Experiment gives Os2Si3 (Pbcn) a = 11.094, b = 8.927, c = 5.551 Å (diffraction, on the paper's own axes). vdW-DF-cx predicts that Os2Si3 (space group Pbcn) has a lattice parameter a of 11.170 angstrom, a lattice constant b of 8.988 angstrom and a lattice constant c of 5.594 angstrom.
In experiments on LiGaTe2 (I-42d), a = 6.338, c = 11.701 Å (chalcopyrite, 300 K, powder XRD). HSE06 hybrid DFT predicts that chalcopyrite LiGaTe2 (space group I-42d) has a lattice parameter a of 6.349 angstrom and a lattice constant c of 11.857 angstrom.
Experimentally, PbTe (Fm-3m) has a shear modulus of 22.6 GPa, a Young's modulus of 54.1 GPa (300 K, from measured sound speeds, ultrasonic pulse-echo), a Poisson's ratio of 0.27 (cubic, polycrystal, 293 K), a C11 of 107.2 GPa (single crystal, 298 K, adiabatic) and a C12 of 7.7 GPa (300 K). LAK gives rock-salt PbTe (space group Fm-3m, cubic) an isotropic modulus of rigidity of 22.6 GPa, a tensile modulus (isotropic) of 56.1 GPa, an isotropic Poisson's ratio of 0.242, an elastic stiffness constant C11 of 90.3 GPa, an elastic stiffness constant C12 of 9.2 GPa and an elastic stiffness constant C13 of 9.2 GPa.
AM05 predicts that hexagonal Ni5Pr (space group P6/mmm, hexagonal) (remark: 4f moments left out) has a spin moment of nickel of 0.33 μB.
Experiment gives SnO2 (P42/mnm) a shear modulus of 101.67 GPa (rutile, 298 K, Hill average from single-crystal constants, ultrasonic pulse), a Young's modulus of 262 GPa (single crystal, Voigt-Reuss-Hill average of ultrasonic elastic constants), a Poisson's ratio of 0.29 (single crystal, Voigt-Reuss-Hill average of ultrasonic elastic constants), a C11 of 261.7 GPa (cassiterite (rutile structure), 298 K), a C12 of 177.2 GPa (cassiterite (rutile structure), 298 K) and a C13 of 155.5 GPa (cassiterite (rutile structure), 298 K). LAK gives cassiterite (SnO2) an isotropic modulus of rigidity of 99.3 GPa, a tensile modulus (isotropic) of 256 GPa, an isotropic Poisson's ratio of 0.288, an elastic stiffness constant C11 of 262 GPa, an elastic stiffness constant C12 of 164 GPa and an elastic stiffness constant C13 of 141 GPa.
PBE0 predicts that filled skutterudite Ru4PrP12 has a formation enthalpy of -0.85 eV/atom.
As measured, Si (Fd-3m) has a volume of 20.02 Å³/atom (diffraction). HSE06 hybrid DFT gives Si a volume of 20.1 Å³ per atom.
PBE0 gives C15 NbCo2 (space group Fd-3m) a spin moment of niobium of 0.00 μB and a spin moment of cobalt of 1.97 μB.
HSE06 hybrid DFT predicts that rock-salt CaSe (space group Fm-3m) has an elastic stiffness constant C33 of 111 GPa, an elastic stiffness constant C44 of 28.9 GPa and an elastic stiffness constant C66 of 28.9 GPa.
In the lab, PtGd (Pnma) shows a formation enthalpy of -218.6 kJ/mol (powder, direct synthesis calorimetry). r2SCAN+rVV10, corrected for spin-orbit coupling predicts that orthorhombic PtGd (space group Pnma, orthorhombic) has a formation enthalpy of -1.23 eV/atom.
revPBE gives orthorhombic FeLa4Sb2Se10 (space group Pbcm, orthorhombic) a formation enthalpy of -1.22 eV/atom.
In the lab, BaPd2As2 (I4/mmm) shows a = 4.489, c = 10.322 Å (ThCr2Si2-type tetragonal, single crystal, 300 K, powder X-ray diffraction). optB88-vdW gives ThCr2Si2-type BaPd2As2 (space group I4/mmm) a lattice parameter a of 4.526 angstrom and a lattice constant c of 10.525 angstrom.
Experiment gives CaC2 (P-1) a volume of 16.32 Å³/atom (diffraction). vdW-DF3-opt2 predicts that CaC2 (space group I4/mmm) has a volume of 15.5 Å³ per atom.
HSE06 hybrid DFT gives monoclinic ICl (space group P21/c, monoclinic) (remark: it relaxed far from the starting structure) a lattice parameter a of 13.167 angstrom, a lattice constant b of 5.055 angstrom, a lattice constant c of 11.846 angstrom and a β of 112.47 °.
Experiment gives CoP2 (P21/c) a = 5.55, b = 5.54, c = 5.61 Å (powder, on the paper's own axes). RPBE gives monoclinic CoP2 (space group P21/c, monoclinic) a lattice parameter a of 5.573 angstrom, a lattice constant b of 5.577 angstrom, a lattice constant c of 5.646 angstrom and a β of 114.30 °.
When CuCl (F-43m) is measured, a = 5.41 Å (cF8). revPBE gives zinc-blende CuCl (space group F-43m, cubic) a lattice parameter a of 5.508 angstrom.